| Formula | Space group | System | Theory | Result | observed |
|---|---|---|---|---|---|
| RuNi | P4/mmm | +3% [100] uniaxial strain, lateral dimensions fixed | r2SCAN | calculated band gap 0.00 eV | - |
| Na2TaNbN4 | C2/m | - | PBE | volume 12.1 Å³/atom | - |
| Y$_{3}$Sc$_{4}$N$_{7}$ | Cm | under biaxial strain of -3% in the (001) plane | r2SCAN | longest distance from Y to its first shell of neighbours 2.400 Å; strain normal to the (001) plane 1.506 % | - |
| GaAlO$_{3}$ | R3m | under biaxial strain of -2% in the (0001) plane | MACE-MPA-0 (machine-learned potential) | energy relative to the unstrained cell 12.29 meV/atom; mean in-plane stress, positive in tension -9.918 GPa | - |
| Li8SiGeO8 | Amm2 | +1% uniaxial strain along [010], other dimensions held | PBE | calculated smallest direct gap 4.395 eV | - |
| Au2PdAg | F-43m | - | EAM (force field) | lowest optical phonon at the zone centre (negative if imaginary) 97.99 cm⁻¹ | - |
| wurtzite lithium bromide | P6$_{3}$mc | - | CHGNet 0.3.0 (machine-learned potential) | volume 25.7 Å³/atom | LiBr (Fm-3m): volume = 20.81 Å³/atom (diffraction) |
| ordered Ge$_{0.25}$Sn$_{0.75}$S$_{1.25}$Se$_{0.75}$ | Pm | (001)-plane biaxial strain: +1.6%, cell clamped out of plane | PBE+D3(BJ) | mean distance to the nearest neighbour 2.578 Å; shortest distance from S to its first shell of neighbours 2.461 Å; longest distance from S to its first shell of neighbours 2.632 Å | - |